When PtNi6Au [P4/mmm] is calculated with LDA, the density of states within about 0.2 eV of the Fermi level is 1.643 states/eV per atom, the spin polarisation near the Fermi level is -69.52 % and the largest spin moment on one atom is 0.615 μB.
We ran r²SCAN on Cu₂CdSiO₂Te₂ [C2] and found that its mean electron mass is 0.16 m_e.
When IrC₄N₂H₄Br₂ [Cmmm] is calculated with LDA, the energy of formation is -0.19 eV/atom.
When NaAgZn₂F₆ [P4/mmm] is calculated with HSE06, the energy of formation is -2.25 eV/atom.
We ran N12 on BeCu₃O₄ [P4̄3m] and found that its lowest optical phonon at the zone centre (negative if imaginary) is 77.59 cm⁻¹.
When Lu2Ge2O5 [P-3m1] (on the lattice of Sc2Ge2O5) is calculated with PBEsol, the hole mass (harmonic mean over directions) is 1.097 m_e.
When Ca₂In [Pnma] is calculated with optB88-vdW, the volume is 31.5 Å³/atom. When it is measured, the volume is 32.53 Å³/atom (diffraction).
We ran r²SCAN on Ga₃NAs₂ [P3m1] and found that its volume is 18.8 Å³/atom.
When Zn₂Si₂PSb₂As [C2] (+1.5% equibiaxial strain in (001)) is calculated with HSE06, the lattice constant a is 12.86 Å, the lattice constant b is 5.920 Å, the lattice constant c is 5.697 Å, the density is 4.601 g/cm³, the mean distance to the nearest neighbour is 2.418 Å and the shortest distance from Si to its first shell of neighbours is 2.307 Å.
We ran HSE06 on SrAg₄Zn [P6̄m2] and found that its theoretical band gap is 0.00 eV.
When corundum-type Mg₄Ta₂O₉ (+0.75% equibiaxial strain in (0001)) is calculated with r²SCAN, the volume is 10.9 Å³/atom. In the lab, unstrained Mg4Ta2O9 (P-3c1) shows a volume of 10.82 Å³/atom (diffraction).
When TaZrCoSi2 [C2/m] (on the lattice of HfZrCoSi2) is calculated with r²SCAN, the mean distance to the nearest neighbour is 2.454 Å and the mean distance from the Ta site to its 10 nearest neighbours is 2.777 Å.